At the PET-OMAD-S (machine-learned potential) level, ZrHgS$_2$ [R$\bar{3}$m] shows a formation energy per atom of -1.16 eV atom⁻¹.
According to DFT-PBEsol, hexagonal MoP (uniaxial strain ∥ [1$\bar{1}$00]: +1.6%) has an atomic volume of 14.3 Å3/atom. When unstrained MoP (P-6m2) is measured, the volume is 14.35 Å³/atom (diffraction).
According to DFT (r2SCAN), ScBiSbInO$_6$ [R3] (at 6 GPa) has a change in cell volume of -9.775 %.
At the DFT (LDA) level, AlPSnS [P3m1] shows an atomic volume of 23.1 Å3/atom.
At the DFT (r2SCAN) level, InGa$_3$P$_2$Sb$_2$ [Pm] (uniaxial strain ∥ [100]: -4.5%) shows a distance from P to its farthest first-shell neighbor of 2.512 Å and an average transverse strain of 0.813 %.
At the PET-OMAD-S (machine-learned potential) level, GaB$_3$N$_4$ [P$\bar{4}$3m] shows a formation energy per atom of -0.87 eV atom⁻¹.
At the r2SCAN-L level, PdZn$_2$ [Fm$\bar{3}$m] shows a near-Fermi-level density of states (DOS, window half-width ≈ 0.2 eV) of 0.308 states/eV per atom and a mean magnitude of the group velocity on the Fermi surface of 11.04 10⁵ m/s.
According to MS0, In$_3$AlAs$_3$Bi [R3m] has a formation energy per atom of -0.20 eV atom⁻¹.
According to hybrid DFT (HSE06), Nb$_2$ReZn [P4/mmm] has a B$_0$ of 198 GPa.
At the PET-MAD-S 1.6 (machine-learned potential) level, Ba4SeTe3 [Pmmm] (at 4.5 GPa) shows an atomic volume of 37.4 Å3/atom.
At the HSE06+D3 level, Ga$_2$PbBr$_6$ [R3] ((0001) plane strained biaxially by -1.5%) shows a theoretical smallest valence-to-conduction band gap at the same k-point of 3.497 eV, an elastic strain energy of 1.315 meV atom⁻¹ and a mean biaxial stress (tension positive) of -0.318 GPa.
According to HSE12s, EuLiSF [P4/nmm] has an atomic volume of 17.4 Å3/atom.
At the DFT-PBEsol level, Sr3CaCl4Br4 [Cm] shows a direction-averaged optical dielectric constant of 3.122 and a mean long-wavelength refractive index of 1.767.
According to hybrid DFT (HSE06), BaSr$_2$Ga [P4/mmm] has a B$_0$ of 15 GPa.
At the hybrid DFT (HSE06) level, Zn3CdSSe2Te [P1] (remark: doubtful: it includes the strain energy of another functional's geometry) shows a mixing enthalpy with respect to I$\bar{4}$ Zn$_4$SSe$_2$Te and I$\bar{4}$ Cd$_4$SSe$_2$Te of 6.709 meV atom⁻¹.
According to PBEsol+D3(BJ), LiBGeO$_4$ [I$\bar{4}$] has a theoretical E$_g$ of 4.60 eV.
According to rVV10, TeAsF [P3m1] (remark: doubtful: it relaxed to a cell whose proportions differ from the given one's by over 8%) has a B$_0$ of 46 GPa.
At the PET-OMAD-S (machine-learned potential) level, Ca$_6$Mg$_2$O [Fm$\bar{3}$m] shows a speed of sound (longitudinal, polycrystalline) of 4.762 km s⁻¹, a speed of sound (shear waves, polycrystal) of 2.534 km s⁻¹ and an elastic Debye temperature θ$_D$ of 274.5 K.
According to hybrid DFT (HSE06), In$_2$AlNAs$_2$ [P3m1] has a near-Fermi-level density of states (DOS, window half-width ≈ 0.2 eV) of 0.065 states/eV per atom, a polycrystalline shear modulus in the Voigt-Reuss-Hill approximation of 32.47 GPa, a VRH Young's modulus of 85.50 GPa, an elastic constant C$_{11}$ of 121.2 GPa, an elastic constant C$_{12}$ of 54.75 GPa and an elastic constant C$_{13}$ of 47.10 GPa.
At the hybrid DFT (HSE06) level, RbMgSb [P4/nmm] (at 1.5 GPa) shows a theoretical E$_g$ of 1.68 eV.
At the DFT-PBEsol level, Pd$_6$Ge$_2$Si [P$\bar{6}$2m] shows an atomic volume of 14.4 Å3/atom.
At the hybrid DFT (HSE06) level, BaPdSnSi2 [I4mm] (+4.5% shear strain between [001] and [110]) shows a theoretical E$_g$ of 0.00 eV.
At the DFT (LDA) level, MgHgTe$_2$ [Pmn2$_1$] shows a lowest zone-centre optic mode frequency (negative when imaginary) of 20.47 cm^-1.
According to hybrid DFT (HSE06), Hf$_2$VTiN$_4$ [Pmm2] has a near-Fermi-level density of states (DOS, window half-width ≈ 0.2 eV) of 0.197 states/eV per atom, a near-E$_F$ spin polarization of -24.28 % and a highest spin moment of any atom of 1.997 μB.
According to r2SCAN+D3(BJ), SeO$_2$ [Pmc2$_1$] (uniaxial strain ∥ [010]: +2%) has a lowest zone-centre optic mode frequency (negative when imaginary) of 46.36 cm^-1.
At the DFT (r2SCAN) level, Sn$_5$S$_2$Se$_2$Te [R3m] ((10$\bar{1}$0) plane strained biaxially by -1.2%) shows a c-axis length of 53.01 Å.
According to DFT (r2SCAN), W2V3 [Fmmm] (on the lattice of Ta2V3) has a near-Fermi-level density of states (DOS, window half-width ≈ 0.2 eV) of 1.072 states/eV per atom.
According to DFT (r2SCAN), rhombohedral KNbO3 [R3m] (+0.5% biaxial strain in the (10-10) plane) has an elastic strain energy of 0.248 meV atom⁻¹ and a mean biaxial stress (tension positive) of 0.839 GPa.
According to DFT (r2SCAN), Rb$_2$Mg$_2$AsSb [P4mm] has a lowest zone-centre optic mode frequency (negative when imaginary) of 64.70 cm^-1.
At the DFT (r2SCAN) level, K$_2$Ag$_2$SeTe [P$\bar{6}$m2] (remark: doubtful: the gap is so narrow that the bands may be inverted) shows an electron band mass of 0.10 mₑ.
According to MACE-MPA-0 (machine-learned potential), HfRh$_2$Pt [P4/mmm] (constrained to the HfRh$_2$Ni lattice) (remark: without LO-TO splitting) has an ω$_{max}$(Γ) of 221 cm^-1.
According to DFT-PBEsol, Mo$_3$Ag [P2/m] has a near-Fermi-level density of states (DOS, window half-width ≈ 0.2 eV) of 0.801 states/eV per atom, a mean magnitude of the group velocity on the Fermi surface of 3.899 10⁵ m/s, a polycrystalline shear modulus in the Voigt-Reuss-Hill approximation of 58.57 GPa, a VRH Young's modulus of 160.8 GPa, a Poisson's ratio (Voigt–Reuss–Hill average) of 0.373 and a speed of sound (longitudinal, polycrystalline) of 5.250 km s⁻¹.